Q: What does Stillinger-Weber (force field) give for CdZnSe2(0 1 0) surface (No. 26) (14.4 Å film)?
A: The surface energy is 0.7 J m⁻².

Task: estimate the GGA-PBEsol result for FeCo2Pt(1 1 0) surface (No. 47) (4.2 Å film).
Answer: E_vac − EF 5.2 eV

Task: estimate the PBE+D3 result for a two-dimensional (2D) nanosheet of α-tin monoxide (No. 129) (4 layers).
Answer: ionization potential 4.2 eV
In experiments on SnO (P4/nmm), the ionisation energy is 4.65 eV (film, p-type, measured in air, photoelectron spectroscopy in air).

Task: estimate the r²SCAN+rVV10 result for a neutral vacant Na site in NaCrSe2 (No. 166) (28-atom cell, from the pure elements) (remark: doubtful: it includes the strain energy of another functional's geometry).
Answer: E_form 2.5 eV

Q: What does GGA-PBE give for monoclinic zirconia(0 1 0) surface (No. 14) (5.2 Å film)?
A: The conduction band minimum below the vacuum level is 1.7 eV.
Experiment gives ZrO2 (phase not stated) an electron affinity of 2.5 eV.

Q: What does r²SCAN give for AuIn(1 1 0) surface (No. 123) (10.7 Å film) (remark: doubtful: it includes the strain energy of another functional's geometry)?
A: The surface energy is 0.4 J m⁻².

Task: estimate the MACE-MPA-0 (machine-learned potential) result for Ga5P4Sb (Imm2).
Answer: V/N 22 Å³ per atom

Q: What does GGA-PBEsol give for TiTa2AlC2 (P3m1)?
A: The cell parameter a is 3.084 angstrom and the c lattice constant is 18.71 angstrom.

Task: estimate the r²SCAN result for thortveitite-type indium germanate(1 1 0) surface (No. 12) (5.2 Å film).
Answer: ionization potential 7.8 eV

Q: What does r²SCAN give for NbWMoSi6(1 0 0) surface (No. 42) (4.6 Å film)?
A: The DOS within ~0.2 eV of EF is 0.600 states/eV per atom.

Q: What does LDA give for Nb2MoWS4Se4 (No. 6) (remark: doubtful: it includes the strain energy of another functional's geometry)?
A: The ΔEf is -0.9 eV per atom.

Q: What does PBE+D3(BJ) give for MoTe2 (P21/m)?
A: The mean interlayer spacing ⟨d⟩ is 6.609 angstrom.

Task: estimate the GGA-PBEsol result for tetragonal BaTiO3 (P4mm).
Answer: cell parameter a 3.959 angstrom and c lattice constant 4.037 angstrom
In the lab, BaTiO3 (P4mm) shows a = 3.994 Å (perovskite).

Task: estimate the revPBE+D3(BJ) result for a neutral interstitial H atom in rock-salt magnesium oxide (32-atom cell).
Answer: theoretical maximum gap around the Fermi energy 2.034 eV and theoretical E_gap (HOMO-LUMO) 1.050 eV
Measurements on undoped MgO (rock salt, Fm-3m) find a band gap of 7.83 eV.

Task: estimate the WC result for the (0001) facet of Y2O3 (yttrium oxide) (No. 167) (5.0 Å film).
Answer: conduction band minimum below the vacuum level 0.5 eV
In experiments on Y2O3 (Ia-3), the electron affinity is 1.84 eV.

Task: estimate the GGA-PBEsol result for HfGeSiN4 (No. 24) (remark: doubtful).
Answer: ΔEf -0.9 eV per atom